Calculated properties

At the DFT-PBEsol level, tetragonal silicon disulfide (remark: doubtful: it includes the strain energy of another functional's geometry) shows an enthalpy of formation of -0.65 eV/atom. Measurements on SiS2 (Ibam) find a formation enthalpy of -250 kJ/mol (298 K, thermochemical tables).
At the RPBE level, neutral interstitial Mg in face-centered cubic magnesium (supercell of 27 atoms) shows an average DOS within approximately ±0.4 eV of the Fermi level of 0.431 states/eV per atom.
According to DFT-PBEsol, a Co dopant on a Si site (next to 1 Si and 3 Sn) in CSi$_{3}$Sn$_{2}$ (P3m1) (on 1 of 12 sublattice sites) has an energy of substitution of 0.68 eV.
According to DFT-PBE, AlCd$_{2}$Pd (Pm) has an average DOS within approximately ±0.4 eV of the Fermi level of 0.328 states/eV per atom.
At the DFT-r2SCAN level, a (100)-oriented surface of tantalum tetratelluride (TaTe$_{4}$) (P4/mcc) (d$_{slab}$ = 19.9 Å) shows an average distance from each atom to its closest neighbor of 2.887 Å, an extent of the slab's atomic coordinates along the surface normal of 17.39 Å and a shortest interatomic distance of 2.851 Å.
According to HSE06@PBE, a Sn dopant on a Ta site in tantalum pentoxide (Ta$_{2}$O$_{5}$) (C2/m) (12.5% Sn-doped) has a calculated ε(lowest unoccupied) − ε(highest occupied) of 2.968 eV, a net spin magnetic moment per cell of 1 Bohr magnetons and a maximum site-projected spin moment of 0.318 Bohr magnetons.
At the DFT-PBEsol level, a (10-10)-oriented surface of NiPt (R-3m) (d$_{slab}$ = 3.9 Å) shows an average DOS within approximately ±0.2 eV of the Fermi level of 1.806 states/eV per atom, a degree of spin polarisation around E$_{F}$ of -49.40 % and a maximum site-projected spin moment of 0.878 Bohr magnetons.
According to PBE+D3(BJ), Te substituting for S in Bi4SeS (P-3m1) (1 in 6) has an energy of substitution of 0.47 eV.
According to vdW-DF-C09, Al$_{4}$BaGe$_{4}$Zr (P2/m) has a volume of 21.6 Å³/atom.
At the DFT-PBEsol level, a (11-20)-oriented surface of CdHg$_{4}$SeTe$_{4}$ (R3m) (d$_{slab}$ = 4.6 Å) shows a calculated smallest valence-to-conduction band gap at the same k-point of 1.355 eV.
According to DFT-PBE, a slab cut parallel to the (10-10) plane of palladium ditelluride (PdTe$_{2}$) (~11 Å thick, outermost Te replaced by P) has an average distance from each atom to its closest neighbor of 2.549 Å, a distance between the outermost atomic planes of 8.263 Å and a minimum distance d$_{min}$ from a substitution site to any atom in the rest of the slab of 2.406 Å.
At the DFT-PBE level, a (001)-oriented surface of scheelite-type CaF$_{4}$Zn (d$_{slab}$ = 11.2 Å) shows a calculated band gap of 4.93 eV.
At the DFT-r2SCAN level, the (110) surface of TiRuNiAl (P4mm) (8.6 Å film) (remark: doubtful: it includes the strain energy of another functional's geometry) shows a surface energy of 2.04 J m⁻².
At the DFT-PBE level, rhombohedral nickel subsulfide shows an average DOS within approximately ±0.2 eV of the Fermi level of 0.390 states/eV per atom.
According to DFT-r2SCAN, a (10-10)-oriented surface of delafossite silver gallium oxide (R-3m) (d$_{slab}$ = 5.2 Å) (remark: doubtful) has a vacuum work function of 5.41 eV.
At the DFT-PBEsol level, GeLi$_{2}$O$_{10}$SiTa$_{2}$ (C2) shows an enthalpy of formation of -2.61 eV/atom.